Calculated properties

Ge1 Te3 in P21/m by SCAN => DOS within ~0.2 eV of E_F 0.526 states/eV per atom
Ba2 Cd1 O6 W1 in Fm-3m, keeping the Ba2ZnWO6 lattice by SevenNet-l3i5 (machine-learned potential) => compression modulus 177 GPa
Ag1 Ti2 in Cmcm by vdW-DF-cx => DOS within ~0.4 eV of E_F 1.366 states/eV per atom, DOS spin polarization near E_F 0.34 %, largest atomic spin magnetic moment 0.059 Bohr magnetons
Al2 Ba1 Ga2 O7 in P63/m, at 4.5 gigapascals by TASK => effective mass of electrons 0.42 m0
ordered Hf1.5Ti0.5Fe in Amm2, keeping the Hf3TiRu2 lattice by PBEsol+DMFT => maximum dynamically screened moment of a d shell in the paramagnetic state 0.555 Bohr magnetons, largest instantaneous d-shell moment m_inst 1.747 Bohr magnetons, effective mass enhancement 1.441
altaite (lead monotelluride) by DFT (LDA) => volume 32.3 Å³ per atom; vs lab value: volume 33.90 Å³/atom (diffraction)
Ag1 I1 O2 Sr2 in R-3m by DFT-r2SCAN => Hill shear modulus 18.85 GPa, E_VRH 50.19 GPa, second-order elastic constant C11 81.51 GPa, second-order elastic constant C12 38.84 GPa, second-order elastic constant C13 29.98 GPa
zincblende cadmium(II) selenide, uniaxially strained by +2.25% along [111], zero transverse strain by GLLB-SC => theoretical lowest direct band-gap energy E_dir 1.265 eV; vs lab value: unstrained CdSe (zincblende, F-43m): band gap 1.7 eV (300 K)
NpGa2 in Fd-3m by DFT-PBEsol (remark: without LO-TO splitting) => highest Γ-point phonon frequency 268 cm^-1
A15 trimolybdenum silicide in Pm-3n, ε_biax = +1.5% in the (001) plane by DFT-r2SCAN (remark: doubtful) => DOS within ~0.2 eV of E_F 0.482 states/eV per atom
C3H9IPb in P21/m by HSE06+D3(BJ) => theoretical lowest direct band-gap energy E_dir 3.977 eV
Cl6 Na2 Pu1 in C2/m by LDA+U+SOC => largest atomic spin magnetic moment 3.734 Bohr magnetons, largest orbital moment magnitude on any atom 3.941 Bohr magnetons
In3B2Sb5 in I-4m2 by r²SCAN+D3(BJ) => DOS within ~0.2 eV of E_F 0.087 states/eV per atom
Al1 Cl1 S1 in R3m, uniaxially strained by +1.6% along [11-20], zero transverse strain by PET-OMAD-S+D3(BJ) (machine-learned potential) => elastic strain energy 1.559 meV per atom, σ (uniaxial, tension positive) 1.414 GPa
Hg3Cd2S5 in R3m by DFT-HSE06 => volume 25.9 Å³ per atom
Cu4 Ir1 Ta1 in F-43m by optB88-vdW => formation enthalpy -0.15 eV per atom
ordered Mg0.25Cd0.75Te in I-42m by DFT-PBEsol => volume 34.0 Å³ per atom
VZn3 in P63/mmc by DFT-r2SCAN => calculated density 7.284 g cm⁻³, avg. NN distance r_NN 2.693 Å, unit cell dimension a 5.456 Å, c-axis lattice parameter 4.369 Å, average of the 12 shortest interatomic distances from the Zn site 2.711 Å
Al1 Ga4 N1 P4 in R3m by PET-OMAD-S (machine-learned potential) => Hill shear modulus 45.45 GPa, E_VRH 116.9 GPa, second-order elastic constant C11 151.5 GPa, second-order elastic constant C12 63.09 GPa, second-order elastic constant C13 49.46 GPa, second-order elastic constant C33 191.6 GPa
Ir1 Mg1 Ru1 Sn1 in F-43m by optB88-vdW => volume 16.2 Å³ per atom
Ca3PtPd8 in R-3m by TM => theoretical band-gap energy 0.00 eV
Co1 Fe1 Ni1 V1 in Pmmm, keeping the VRuCoNi lattice by DFT (LDA) (remark: doubtful) => magnetization M 0.44 μ_B/atom
Co2 O4 Pt1 Si1 in Fmm2 by PET-OMat-S (machine-learned potential) => Hill shear modulus 24.80 GPa, E_VRH 69.44 GPa, Poisson's ratio ν_H in the Hill approximation 0.400, polycrystalline P-wave velocity 4.704 km s⁻¹, transverse elastic wave velocity in the polycrystal 1.920 km s⁻¹, Debye temperature (elastic) 278.9 K
Ni2 P2 Sr1 in I4/mmm by DFT-PBEsol => theoretical band-gap energy 0.00 eV; vs lab value: Ni2 P2 Sr1 (phase not stated): band gap 0 eV (a metal, no gap)
alpha-PbO2-type tin(IV) oxide in Pbcn, uniaxially strained by +2.4% along [001], zero transverse strain by DFT-PBEsol => median optical transition energy 7.612 eV, elastic strain energy 5.950 meV per atom, σ (uniaxial, tension positive) 7.018 GPa
As4 B1 Ga4 P1 in Imm2, ε_biax = +2% in the (100) plane by DFT-PBEsol => elastic strain energy 8.786 meV per atom, direction-averaged in-plane stress σ_ip (positive for tension) 3.421 GPa
Ga3 Gd1 Pd2 in P6/mmm by DFT-HSE06 => magnetization M 1.19 μ_B/atom
Ag2 Hg1 S1 Se3 Si1 in Cm by r²SCANh => theoretical band-gap energy 1.08 eV
Lu2 Nb1 O7 Ti1 in Cm by DFT-r2SCAN => average of the 4 shortest interatomic distances from the Ti site 1.897 Å
C4H4N8 in P21/c, at 4 gigapascals by rVV10 => theoretical band-gap energy 1.93 eV
lithium scandium oxide in R-3m by PBEsol+U => volume 12.3 Å³ per atom
Bi4 Mg1 O8 in P-1 by DFT-r2SCAN => theoretical band-gap energy 0.99 eV